First-principles data

crystal; space group; case; functional; calculated band gap [eV]; experiment
NaAcPb2Se3S; Immm; -; HSE06 hybrid DFT; 1.32; -
Cs3AgO2; #72; -; HISS+SOC; 3.26; -
VIr3; Pmmn; -; BLYP; 0.00; -
Ca4MgTe2S3; #44; -; HSE06 hybrid DFT; 2.58; -
AuCuIn2Te4; #121; -; HISS; 0.81; -
Ba2NiGe; #8; -; PBEsol+DMFT; 0.00; -
CaCo2SiP; #107; -; r2SCAN meta-GGA; 0.00; -
SnSi5C6; #156; -; ωB97X; 6.51; -
Ba4Zr3PbO12; #229; -1.6% uniaxial strain along [111]; r2SCANh; 3.83; -
AgCr2BiF8; #97; -; M06-2X; 6.59; -
copper germanium sulfide (Cu2GeS3); #44; -2.25% uniaxial strain along [010], other dimensions held; r2SCAN+SOC; 0.00; unstrained Cu2GeS3 (Cc): band gap 1.65 eV (powder, 295 K, quantum-efficiency edge)
magnesium metastannate (MgSnO3); #12; -; evGW0@r2SCAN; 4.60; MgSnO3 (phase not stated): optical gap 3.38 eV (film, direct allowed, spray-deposited from 1:1 Mg:Sn solution, annealed at 500 C, Tauc plot)